DFT results

NiCu (Pmma) by BEEF-vdW → computed energy band gap 0.00 eV
orthorhombic B3Hf2 (Cmcm), (100) surface, t_film = 3.4 Å by HSEsol → computed energy band gap 0.00 eV
hexagonal Ca3Ga3Ge2Pd (P-62m), (10-10) surface, t_film = 6.0 Å by HISS → computed energy band gap 0.00 eV
orthorhombic HfSr2Te4 (Pbam), (010) surface, t_film = 6.6 Å by N12-SX → computed energy band gap 1.31 eV
FeCo2Se4 (C2/m), (001) surface, 5.3 Å film by DFT (PBEsol) → computed energy band gap 0.00 eV
Cu2SnS2Se (Cmc21), (110) surface, 17.3 Å film by N12-SX → computed energy band gap 0.62 eV
orthorhombic NiPtSc2Zn4 (Amm2) by mBEEF → computed energy band gap 0.00 eV
tetragonal ordered In0.2Al0.8N (I-4), (100) surface, t_film = 3.5 Å by HSE06 hybrid DFT → computed energy band gap 1.39 eV [measured: In0.2Al0.8N (alloy, P63mc): band gap = 4.24 eV (film, along c, 300 K, spectroscopic ellipsometry)]
monoclinic BeCd2MgTe4 (Cm), (010) surface, t_film = 4.4 Å by DFT (PBEsol) → computed energy band gap 2.41 eV
orthorhombic AgFrS (Cmcm) by TASK → computed energy band gap 3.23 eV
Janus SSeSn, two-dimensional structure, 1-layer slab by rev-vdW-DF2 → computed energy band gap 0.86 eV [measured: SSeSn (alloy, P-3m1): band gap = 1.59 eV (nanostructure, diffuse reflectance)]
Ta2Ru (P4/mmm) by r2SCAN+SOC → computed energy band gap 0.00 eV
tetragonal NiTi2Zn5 (I4/mmm), (100) surface, t_film = 5.7 Å by HSE06 hybrid DFT → computed energy band gap 0.00 eV
NbFe4B2 (Cmmm), (100) surface, 8.4 Å film by PBEsol+DMFT → computed energy band gap 0.00 eV
monoclinic Al2As4Ba2Mg (C2/m), (010) surface, t_film = 4.0 Å by HSE06 hybrid DFT → computed energy band gap 1.87 eV
tetragonal BrCl3Cs2Sn (I4mm), (100) surface, t_film = 5.5 Å by HSE06 hybrid DFT → computed energy band gap 3.69 eV
triclinic Cd3MgSe3Te (P1) by r2SCAN meta-GGA → computed energy band gap 1.19 eV
monoclinic Al2Ca2F2GeO8Si (C2) by HSE06 hybrid DFT → computed energy band gap 6.61 eV
orthorhombic NbRh5Zr6 (Immm), (001) surface, t_film = 6.9 Å by r2SCAN meta-GGA → computed energy band gap 0.00 eV
B5P2AsSb2 (C2), (100) surface, 3.8 Å film by HSE06 hybrid DFT → computed energy band gap 0.00 eV
Nb8Au (I4/mmm), (101) surface, 12.7 Å film by HSE06 hybrid DFT → computed energy band gap 0.00 eV
tetragonal CaGa3Zn (I-4m2), (100) surface, t_film = 6.2 Å by HSE06 hybrid DFT → computed energy band gap 0.00 eV
orthorhombic Al2GaPSb2 (Imm2), (100) surface, t_film = 6.3 Å by N12-SX → computed energy band gap 0.68 eV
monoclinic Hf3S3Se5Ti (Pm), two-dimensional structure, 1-layer slab by HISS → computed energy band gap 1.37 eV
Ti2WCu4Al (P21/m), (010) surface, 8.4 Å film by r2SCAN+D3(BJ) → computed energy band gap 0.00 eV
orthorhombic CdMgTe3Zn (Imm2) by mTASK → computed energy band gap 2.75 eV
monoclinic CsF4Sb (C2), (100) surface, t_film = 7.5 Å by HSE06 hybrid DFT → computed energy band gap 5.67 eV
trigonal Fe2Ga3 (P-3m1), (0001) surface, t_film = 9.8 Å by HSEsol → computed energy band gap 0.00 eV
BaAl2O4 (P6322) by HSE06 hybrid DFT → computed energy band gap 5.60 eV [measured: BaAl2O4 (P63): band gap = 5.8 eV (approximate)]
Ni4Pt5, (001) thin film, slab thickness ca. 8 Å, Miller indices {210} in the underlying cubic lattice, Cu substitution at the outermost Ni positions by PBEsol+DMFT → computed energy band gap 0.00 eV
monoclinic In4La3Mg2 (C2/m), (010) surface, t_film = 9.9 Å by HSE06 hybrid DFT → computed energy band gap 0.00 eV
tetragonal BaScSi (P4/nmm), (100) surface, t_film = 9.5 Å by DFT (PBEsol) → computed energy band gap 0.00 eV